1. Sb4O2S2TeSe (Cm): rVV10 bulk modulus 27 GPa
2. orthorhombic Al₂GeO₅ (Cmcm, No. 63): r2SCAN+D3(BJ) static dielectric constant 11.4
3. trigonal Ba₂SrZn₂ intermetallic (P3̄m1, No. 164): DFT (LDA) volume 30.7 Å³/atom
4. tetragonal Cu₃AsS₄, +3% [100] uniaxial strain, lateral dimensions fixed: BEEF-vdW calculated band gap 0.00 eV [lab value: unstrained Cu3AsS4 (I-42m): band gap 1.2 eV]
5. monoclinic ZnN₆ (zinc nitride) (C2, No. 5), +2% uniaxial strain parallel to [100]: DFT-r2SCAN volume 14.1 Å³/atom
6. tetragonal Ca₂GaSn intermetallic (P4/mmm, No. 123): HSE12s calculated band gap 0.00 eV
7. SnS2 (P21/c): HSE06+D3(BJ) (remark: without LO-TO splitting) highest zone-center phonon 400 cm-1 [lab value: SnS2 (P-3m1): highest zone-centre phonon 339 cm⁻¹ (single crystal, room-temperature far-infrared reflectivity)]
8. tetragonal BaCaAg₂Te₂F₂ (P4mm, No. 99): PET-MAD-S 1.6 (machine-learned potential) bulk modulus 51 GPa
9. tetragonal SrAuCuSi₂ (strontium gold copper silicide) (I4̄m2, No. 119), +1.6% uniaxial strain parallel to [001]: DFT-PBEsol volume 18.2 Å³/atom
10. trigonal CrTaAs₂ (chromium tantalum arsenide) (P3̄m1, No. 164): DFT-PBEsol density of states within about 0.4 eV of the Fermi level 0.653 states/eV per atom, shear modulus (Hill average) 74.30 GPa, Young's modulus (Hill average) 188.7 GPa, elastic constant C11 190.1 GPa, elastic constant C12 86.98 GPa, elastic constant C13 120.4 GPa
11. Ca2La4Sn2CN (I4/mmm): DFT-r2SCAN (remark: doubtful: the cell and its end members may not have kept one structure) energy of mixing from CaLa2SnN and CaLa2SnC in the P4/mmm structure -9.113 meV/atom
12. tetragonal FePtCu₂ intermetallic (P4mm, No. 99): EAM (force field) elastic constant C44 84.75 GPa, Poisson's ratio (Hill average) 0.354, longitudinal speed of sound in a polycrystal 3.818 km/s, transverse speed of sound in a polycrystal 1.817 km/s, elastic Debye temperature 264.3 K